Task: estimate the OFR2 result for hexagonal tantalum(IV) telluride (space group P-6m2).
Answer: calculated band gap 0.00 eV
As measured, TaTe2 (C2/m) has a band gap of 0 eV (metallic, no gap).

Q: What does DFT-r2SCAN give for KSbSTe (space group P21/m)?
A: The calculated band gap is 1.01 eV.

Task: estimate the r2SCAN+rVV10 result for ZrSnS2TeSe (space group Pm) (1 + 1 superlattice).
Answer: calculated band gap 0.00 eV

Q: What does v2-sregTM give for tetragonal Fe2RuRhPt2 (space group P4mm) (superlattice, 1/1 stacking) (remark: not the ground state)?
A: The calculated band gap is 0.00 eV.